DFT results

spinel HgCr₂Se₄ / optB86b-vdW / longitudinal speed of sound 3.91 km/s / transverse speed of sound 1.85 km/s / Debye temperature 218 K [expt.: Debye temperature = 540 K (spinel, high temperature range)]
Li₂In₂GeS₆ [Cc, monoclinic], on the r2SCAN structure / PBE0 / theoretical band gap 3.83 eV [expt.: band gap = 3.45 eV]
cubic HgF₂ / DFT-LDA / energy of formation -1.58 eV per atom [expt.: formation enthalpy = -405 kJ/mol (298 K)]
gamma-CuI [F4̄3m, cubic] / HSEsol / isotropic shear modulus 15.6 GPa / isotropic Young's modulus 41.8 GPa / isotropic Poisson's ratio 0.341 / elastic constant C11 56.2 GPa / elastic constant C12 37.6 GPa / elastic constant C13 37.6 GPa [expt.: C11 = 45.1 GPa (sphalerite), C12 = 30.7 GPa (sphalerite)]
brucite Mg(OH)2 [P-3m1], on the r2SCAN+rVV10 structure / AFQMC (remark: in a supercell of 15 atoms, carried to the infinite crystal by the RPA) / volume 8.1 Å³ per atom [expt.: volume = 8.15 Å³/atom (diffraction)]
BaFe₂Se₃ [Pnma, orthorhombic] / vdW-DF3-opt2 / lattice constant a 11.531 Å / lattice constant b 5.353 Å / lattice constant c 8.992 Å [expt.: a = 11.932, b = 5.437, c = 9.165 Å (300 K, neutron powder diffraction, on the paper's own axes)]
tetragonal KO₂ [I4/mmm, tetragonal] / rev-vdW-DF2 / net moment 0.33 μB per atom
scheelite-type CaMoO4 [I41/a] / r2SCAN+rVV10 / isotropic shear modulus 42.6 GPa / isotropic Young's modulus 110 GPa / isotropic Poisson's ratio 0.295 / elastic constant C11 160 GPa / elastic constant C12 71.2 GPa / elastic constant C13 52.4 GPa [expt.: shear modulus = 40 GPa, Young's modulus = 103 GPa, Poisson's ratio = 0.286 (tetragonal, single crystal, 298 K, Hill average of single-crystal constants, adiabatic, ultrasonic pulse), C11 = 144.7 GPa (tetragonal, single crystal, 298 K), C12 = 64.8 GPa (single crystal, 293 K), C13 = 44.6 GPa (single crystal)]
BaTm2ZnO5 [Pnma] / HSEsol / energy of formation -3.15 eV per atom
beta-FeSO₄ / DFT (PBEsol) / spin moment of Fe 3.27 μB [expt.: FeSO4 (CrVO4 type, Cmcm): ordered moment = 4.1 μB (for Fe)]
NaSb [P2₁/c, monoclinic] / LAK / volume 30.9 Å³ per atom [expt.: volume = 29.80 Å³/atom (diffraction)]
A15 Nb₃Ge / revPBE / volume 17.4 Å³ per atom [expt.: volume = 17.25 Å³/atom (diffraction)]
elpasolite Cs₂AgBiCl₆ / DFT (PBE) / isotropic shear modulus 7.53 GPa / isotropic Young's modulus 20.4 GPa / isotropic Poisson's ratio 0.352 / elastic constant C11 33.0 GPa / elastic constant C12 17.9 GPa / elastic constant C13 17.9 GPa [expt.: C11 = 42.8 GPa (single crystal, 293 K, Brillouin light scattering), C12 = 21.2 GPa (single crystal, 293 K, Brillouin light scattering)]
InSb₂Se₄Br [C2/m, monoclinic] / r2SCAN, corrected for spin-orbit coupling / energy of formation -0.50 eV per atom
Sr₂Bi₂O₅ [Pnma, orthorhombic] / LAK / lattice constant a 14.622 Å / lattice constant b 6.247 Å / lattice constant c 7.729 Å [expt.: a = 14.307 Å (powder XRD, on the paper's own axes)]
Rh₂TiSn [I4/mmm, tetragonal] / OFR2 / volume 15.3 Å³ per atom
Ce2O3 [P-3m1] / DFT (PBE) / lattice constant a 3.836 Å / lattice constant c 6.079 Å [expt.: a = 3.9, c = 6.1 Å (hexagonal)]
Ti2InC [P63/mmc] / r2SCAN0 (remark: without LO-TO splitting) / top optical phonon 654 cm⁻¹
PtHg₂ [P4/mmm, tetragonal] / OFR2 / longitudinal speed of sound 3.09 km/s / transverse speed of sound 1.39 km/s / Debye temperature 163 K [expt.: Debye temperature = 167 K (tetragonal, from recoil-free fraction, two-phase HgPt + Hg2Pt sample, 199Hg Mössbauer spectroscopy)]
LaPdBi [F-43m] / BEEF-vdW / lattice constant a 7.015 Å [expt.: a = 6.82 Å]
CuMnO2 [C2/m] / RPBE / lattice constant a 5.894 Å / lattice constant b 2.910 Å / lattice constant c 5.959 Å / cell angle β 103.55 degrees [expt.: a = 5.592, b = 2.883, c = 5.892 Å (on the paper's own axes)]
vacancy-ordered double perovskite Rb2SnBr6 [Fm-3m] / DFT (r2SCAN) / energy of formation -1.40 eV per atom
spherocobaltite (CoCO₃) / BEEF-vdW / volume 9.8 Å³ per atom [expt.: volume = 9.39 Å³/atom (diffraction)]
CeRu4P12 [Im-3] / AM05 / lattice constant a 7.990 Å [expt.: a = 8.038 Å (filled skutterudite)]
BaCrO₄ [Pnma, orthorhombic], on the r2SCAN structure / an optimally tuned hybrid with spin-orbit coupling / theoretical band gap 5.15 eV [expt.: band gap = 2.63 eV (powder, UV-visible diffuse reflectance)]
rock-salt EuSe [Fm3̄m, cubic] / BEEF-vdW / isotropic shear modulus 29.3 GPa / isotropic Young's modulus 69.8 GPa / isotropic Poisson's ratio 0.191 / elastic constant C11 98.2 GPa / elastic constant C12 7.3 GPa / elastic constant C13 7.3 GPa [expt.: C11 = 116 GPa (cubic, 77 K), C12 = 12 GPa (cubic, 77 K)]
Bi₂O₂Se [I4/mmm, tetragonal] / r2SCAN0 / electronic permittivity 9.51 [expt.: electronic permittivity = 13.3 (single crystal, in the basal plane, infrared reflectivity fit)]
PbVO₂(SeO₃)F [Pbca, orthorhombic] / BLYP / volume 16.1 Å³ per atom [expt.: volume = 14.46 Å³/atom (293 K, diffraction)]
orthorhombic CaSnO₃ / PET-MAD, Reuss's bound at 300 K, on a structure that the potential relaxed and DFT didn't / bulk modulus 153 GPa [expt.: bulk modulus = 163 GPa (GdFeO3-type perovskite, isothermal, from high-pressure compression)]
CrP₄ [C2/c, monoclinic] / DFT (PBE) / volume 15.0 Å³ per atom
CuHg(SeO₃)₂ [P2₁/c, monoclinic] / PBE0 / spin moment of Cu 0.76 μB
B1 MgO, on the r2SCAN structure / RPA / cohesive energy 4.98 eV per atom [expt.: cohesive energy = 998.57 kJ/mol (standard enthalpy of atomisation at 298 K)]